Calculations on BaCdPbO4 (I4mm) with SevenNet-l3i5 (machine-learned potential) yield a V/N of 17 Å3/atom.
Experiment gives LiAg (Pm-3m) a volume of 15.90 Å³/atom (diffraction). Calculations on CsCl-type LiAg with revPBE yield a V/N of 17 Å3/atom.
Experiment gives Cd2As3I (C2/c) a volume of 26.35 Å³/atom (diffraction). Calculations on Cd2As3I (C2/c) with MACE-MPA-0 (machine-learned potential) yield a V/N of 28 Å3/atom.
Calculations on Sn3SiO8 (C2/m) with rigid-ion Morse (force field) yield a V/N of 11 Å3/atom.
Calculations on BAlPSb (R3m) with MACE-MPA-0 (machine-learned potential) yield a V/N of 20 Å3/atom.
Calculations on Al4As3Sb (Cm) with PET-OMAD-S+D3(BJ) (machine-learned potential) yield a V/N of 24 Å3/atom.
Calculations on WNbS2Te2 (P3m1) with rVV10 yield a V/N of 23 Å3/atom.
With GGA-PBE, we obtain for MgZnO2 (Cmmm) a V/N of 13 Å3/atom.
With GGA-PBE, we obtain for Ba4Hf2ZrPbO12 (I4/mmm) a V/N of 15 Å3/atom.
With r²SCAN, we obtain for Mg2AlIn (P2/m) a V/N of 21 Å3/atom.
Calculations on Li4AlTaO6 (Amm2) with SevenNet-0 (machine-learned potential) yield a V/N of 11 Å3/atom.
Experiment gives NaH (Fm-3m) a volume of 14.53 Å³/atom (diffraction). With GGA-PBEsol, we obtain for NaH (Fm-3m) a V/N of 14 Å3/atom.